Simulation summary

r2SCAN+D4 predicts that yttrium oxide bromide (YOBr) [No. 129] (orbitals: Br O Y) has an exfoliation energy (E_exf) of 12.9 meV/Å², a monolayer VBM Br(s) fraction of 0.0 %, a Br p-orbital character of the VBM in the freestanding monolayer of 54 %, a monolayer VBM O(s) fraction of 0.0 %, an O p-orbital character of the VBM in the freestanding monolayer of 44 % and a monolayer VBM Y(s) fraction of 0.0 %. DFT-r2SCAN predicts that Bi₃Cd₄Li [No. 166] has a theoretical density of 7.71 g/cm^3, a decomposition energy ΔEd (compound minus competing phases) of 43 meV/atom, a cohesive energy Ec of 1.67 eV per atom and a DOS(EF) of 0.14 per eV per atom. DFT-r2SCAN predicts that MgPb₂TeO₆ [No. 146] has a V/N of 12.8 Å3/atom. Experiment gives MgPb2TeO6 (Fm-3m) a volume of 12.72 Å³/atom (diffraction). DFT-r2SCAN gives Ag₂TeI₆ [No. 5] a theoretical density of 4.98 g/cm^3, a decomposition energy ΔEd (compound minus competing phases) of 47 meV/atom and a cohesive energy Ec of 1.90 eV per atom.